compound; symmetry; case; theory; remark; result; expt.
Cs₂ScRuO₆; Fm3̄m; -; DFT (r2SCAN); -; bulk modulus B0 131 GPa; -
calcium difluoride (CaF₂); Fm3̄m; +1% [111] uniaxial strain; DFT-PBEsol; -; atomic volume 13.3 Å³/atom; unstrained CaF2 (Fm-3m): volume 13.59 Å³/atom (diffraction)
Pb₂SSe; Pmn2₁; -; DFT (LDA); -; atomic volume 25.8 Å³/atom; -
UCuC₂; P4/nmm; -; DFT-PBEsol; -; atomic volume 11.1 Å³/atom; -
Cr₂Co₃Sn₂; R3m; -; DFT-PBEsol; -; "mass per unit volume 8.808 g/cm^3; average nearest-neighbor distance ⟨dNN⟩ 2.482 Å; length of lattice vector a 4.126 Å; c-axis length 19.88 Å; average first-shell bond length around the Cr site 2.628 Å"; -
MnGe₄S₅; I4; -; DFT (r2SCAN); not the ground state; lowest zone-center optical phonon frequency (negative if imaginary) 41.32 cm^-1; -
NbPt3; Pmmn; +0.5% biaxial strain in the (100) plane; PET-MAD-S 1.6 (machine-learned potential); -; atomic volume 15.8 Å³/atom; unstrained NbPt3 (P21/m): volume 15.35 Å³/atom (diffraction)
Sn₃Si₂; R3m; -0.8% [112̄0] uniaxial strain; DFT (r2SCAN); -; atomic volume 28.6 Å³/atom; -
Y₂NiGa; P4/mmm; with the lattice vectors of Sc₂NiGa; DFT (r2SCAN); -; "DOS near EF (about ±0.2 eV) 0.499 states/eV per atom; average electron speed at the Fermi level 4.547 10⁵ m/s"; -
CaIr₂Pb₇; I4/mmm; -; hybrid DFT (HSE06); -; atomic volume 26.0 Å³/atom; -
white tin (elemental tin); -; -; r²SCAN+SOC; -; computed band gap 0.00 eV; band gap 0 eV (a metal, no gap)
TiPdGe; Pnma; at 20 GPa; DFT (r2SCAN); -; atomic volume 14.1 Å³/atom; TiPdGe (P-62m) at ambient pressure: volume 15.52 Å³/atom (293 K, diffraction)
MoCr₃Al₂C₂; P3m1; -; SevenNet-l3i5 (machine-learned potential); -; bulk modulus B0 165 GPa; -
NiCo₃Si₈; Cmmm; -; DFT-PBEsol; -; DOS near EF (about ±0.4 eV) 0.284 states/eV per atom; -
V₄NbCN₄; R3m; -; DFT-PBEsol; -; DOS near EF (about ±0.2 eV) 0.648 states/eV per atom; -
C₈H₄N₂; P2₁/c; at a pressure of 4.5 GPa; evGW@r²SCAN; -; computed direct band gap 5.378 eV; -
Zr₂CoSi₂; C2/m; -1.5% [001] uniaxial strain; DFT-PBEsol; -; atomic volume 15.5 Å³/atom; -
InGaBi₂; Pmm2; -; DFT-PBEsol; -; atomic volume 26.9 Å³/atom; -
SrNiPdSi; P6̄m2; -; PET-OMat-S (machine-learned potential); -; "G_VRH 25.57 GPa; VRH-averaged elastic modulus E 68.16 GPa; energy difference ΔE with respect to the R3m phase -0.39 meV atom⁻¹; VRH Poisson's ratio 0.333; polycrystalline P-wave velocity 4.189 km/s; shear sound speed (polycrystalline) 2.096 km/s"; -
MoNiCu₅; Cm; -; DFT-PBEsol; -; DOS near EF (about ±0.2 eV) 0.736 states/eV per atom; -
MgCdHg2Te4; P3m1; -; PBEsol0; doubtful: differences from other cells or methods may come from unequal k-meshes, smearings or other settings; computed direct band gap 1.206 eV; -
LaZn₃Al; I4mm; at a pressure of 4 GPa; DFT (r2SCAN); -; "length of lattice vector a 4.276 Å; c-axis length 10.28 Å; mass per unit volume 6.394 g/cm^3; average nearest-neighbor distance ⟨dNN⟩ 2.645 Å; shortest Al nearest-neighbour distance 2.472 Å; distance from aluminum to the furthest atom in its first coordination sphere 2.532 Å"; -
inverse Heusler Mn₂CoGe; F4̄3m; -1.5% (001) biaxial strain; DFT (r2SCAN); doubtful: the run may have ended in a false, metastable or unconverged electronic or spin state; total magnetic moment per atom 2.22 μB/atom; unstrained Mn2CoGe (F-43m): saturation moment per atom 0.7475 μB (polycrystal, 5 K, SQUID)
Ni₄SiGe₃; Pm; -1.5% (010) biaxial strain; DFT (r2SCAN); -; "distance from silicon to the furthest atom in its first coordination sphere 2.409 Å; strain along the (010) plane normal 1.847 %"; -
RbGaBr6; P1; -; HSE06@PBE; -; computed band gap 3.39 eV; -
disodium dichromate (Na₂Cr₂O₇); C2/m; -; DFT (r2SCAN); -; ⟨d⟩ from the Na site to its 6 NNs 2.400 Å; -
IrAlO₄; I4₁md; -; TM; -; DOS near EF (about ±0.4 eV) 0.323 states/eV per atom; -
KTcCl₆; R3̄m; +3.38% shear deformation between [11̄00] and [112̄0]; DFT-PBEsol; -; "DOS near EF (about ±0.2 eV) 1.297 states/eV per atom; E_strain 0.197 meV atom⁻¹; τ 0.093 GPa"; -
Mn₂HfMoO₈; Cmmm; -; MACE-MPA-0 (machine-learned potential); -; atomic volume 12.0 Å³/atom; -
wurtzite lithium bromide; P6₃mc; at a pressure of 3 GPa; DFT-PBEsol; -; hole eff. mass (directional harmonic avg.) 0.915 mₑ; -
V₂MoNi; P4/mmm; at a pressure of 1.5 GPa; hybrid DFT (HSE06); -; computed band gap 0.00 eV; -
CuTi₄Al₅; P4/mmm; +1.5% shear deformation between [001] and [110]; TASK; -; DOS near EF (about ±0.2 eV) 0.590 states/eV per atom; -